DFT (PBEsol) predicts that Fe6CoPt2Ni (P4mm) has a net magnetization of 1.92 μ_B/atom. SevenNet-0 (machine-learned potential) gives WAl8 (#139) (remark: doubtful: it relaxed to a cell whose proportions differ from the given one's by over 8%) an atomic volume of 15.9 A^3/atom. LAK gives CdAlNO (#26) (constrained to the ZnAlNO lattice) an electron effective mass of 0.29 m₀. EV93 gives Co4Cu5Ni (#10) (uniaxially strained by -0.8% along [100]) a calculated band gap of 0.00 eV. PBEsol+SOC gives Hf2Mn4Al3 (#164) (constrained to the Ti2Mn4Al3 lattice) an average DOS within approximately ±0.2 eV of the Fermi level of 0.648 states/eV per atom, a maximum spin magnetic moment on a single atom of 1.196 Bohr magnetons and a largest single-atom μ_orb (magnitude) of 0.012 Bohr magnetons. Experiment gives unstrained TeO2 (alpha-TeO2 (paratellurite), P41212) a smallest direct gap of 3.79 eV (powder, diffuse reflectance spectroscopy). HSE06 hybrid DFT predicts that γ-TeO2 (#19) (applied [010]–[100] shear of +6.75%) has a calculated lowest direct band-gap energy E_dir of 4.529 eV, an energy relative to the unstrained structure of 5.754 meV per atom and a τ_shear of 1.650 GPa. TASK predicts that MgLi2SiTe4 (#121) has a calculated band gap of 2.63 eV. PBE0 gives BaSr3O3 (#44) ((001) plane strained biaxially by +1%, remaining dimensions unchanged) a calculated band gap of 1.18 eV. PET-OMat-S (machine-learned potential) gives Cs2UO4 (#65) (uniaxially strained by +2% along [100]) an atomic volume of 27.7 A^3/atom. DFT (PBEsol) predicts that Ti2TaNbO8 (#30) (at a pressure of 12 GPa) has a net magnetization of 0.10 μ_B/atom. LAK predicts that Ru2CoAl3 (#123) has an average DOS within approximately ±0.2 eV of the Fermi level of 0.595 states/eV per atom. DFT-LDA gives TiMnPd6 (#123) an average DOS within approximately ±0.2 eV of the Fermi level of 0.708 states/eV per atom, a degree of spin polarisation around EF of 25.93 %, a Voigt–Reuss–Hill shear modulus of 87.36 GPa, a VRH Young's modulus of 230.7 GPa, an elastic constant C11 of 282.9 GPa and an elastic constant C12 of 179.2 GPa. MACE-MPA-0 (machine-learned potential) predicts that Ag2PbSe3 (#36) has a lowest zone-center optical phonon frequency (negative if imaginary) of 23.87 cm^-1. r2SCAN meta-GGA predicts that Zn6SSeTe4 (Cm) has a bulk modulus K of 32 GPa. HSE06 hybrid DFT predicts that PdAg2Se (#63) (biaxially strained by -1.5% in the (001) plane) has an average DOS within approximately ±0.2 eV of the Fermi level of 0.093 states/eV per atom. mBEEF predicts that BeMnS2 (#122) (at a pressure of 4.5 GPa) has a reciprocal of the direction-averaged inverse hole effective mass of 1.818 m₀, a maximum spin magnetic moment on a single atom of 4.280 Bohr magnetons and a median optical transition energy of 7.059 eV.